Calculated properties

hybrid DFT (HSE06) run on RbIO₃ in R3m finished: calculated band gap = 4.0 eV [experimental value: optical gap 4.0 eV (at an unstated temperature)]
hybrid DFT (HSE06) run on Cs₃(SO₄)F in P4̄3m finished: calculated band gap = 6.1 eV